Computed values

[mBJ] Na2Bi2SO3 in Imm2: effective mass of electrons = 0.89 mₑ
[PET-OMat-S (machine-learned potential)] corundum-type V2O3 in #167 (remark: doubtful: it relaxed to a cell whose proportions differ from the given one's by over 8%): volume = 10.7 Å³ per atom [measured: volume 9.91 Å³/atom (diffraction)]
[HSE] HfVS4 in #10, two-dimensional structure, 2 layers: magnetic moment = 0.17 μB per atom
[DFT-LDA] HfO2 in #137, (100)-oriented surface, 7.1 Å film: calculated band gap E_g = 3.65 eV [measured: bulk HfO2 (phase not stated): band gap 5.8 eV (approximate value)]
[rSCAN] HgCaF4 in #65, (010)-oriented surface, 11.1 Å film (remark: doubtful: it includes the strain energy of another functional's geometry): E_surf = 0.51 J/m2
[PBE+D3(BJ)] Mg3CaCl8 in #12: effective mass of electrons = 0.40 mₑ
[GGA-PBE] NiPtCo in #156: electronic DOS in a window of about ±0.2 eV centered on the Fermi energy = 1.210 states/eV per atom, ⟨v_F⟩ = 3.178 10⁵ m/s, spin polarisation in the vicinity of the Fermi level = -70.69 %, highest spin magnetic moment among all atomic sites = 1.905 μB
[GGA-PBE] TiHf2N3 in #164, (10-10)-oriented surface, 8.1 Å film: calculated band gap E_g = 0.00 eV
[rev-vdW-DF2] WSeTe in P-3m1, sheet, 4 layers: electron affinity (EA) = 3.44 eV
[MACE-MPA-0 (machine-learned potential)] AuMg3 in #194: volume = 20.4 Å³ per atom [measured: volume 19.72 Å³/atom (diffraction)]
[GGA-PBEsol] Zn3MgS2Se2 in #38: calculated maximum bandgap in the neighbourhood of the Fermi energy = 1.667 eV, calculated energy gap between occupied and unoccupied states = 1.667 eV
[GGA-PBEsol] low cristobalite (SiO2), (001)-oriented surface, 8.8 Å film: electron affinity (EA) = 4.51 eV [measured: SiO2 (amorphous): electron affinity 0.9 eV (300 K, approximate)]